DFT results

In experiments on PtO2 (P-3m1), the band gap is 1.3 eV (film, optical). We ran GGA-PBEsol on alpha-platinum dioxide in P-3m1, no. 164 (compare: structure) and found that its band gap in PBEsol is 1.44 eV. We ran r²SCAN on YMgGaSi2 in P3m1 and found that its energy of formation is -0.4 eV per atom. We ran r²SCAN on LiMg2AlO4 in I4/mmm, no. 139 and found that its calculated band gap is 6.0 eV. In experiments on BAsO4 (P3121), the volume is 10.25 Å³/atom (diffraction). When boron arsenate in I-42m, no. 121 is calculated with r²SCAN+rVV10, the volume is 10 Å³ per atom.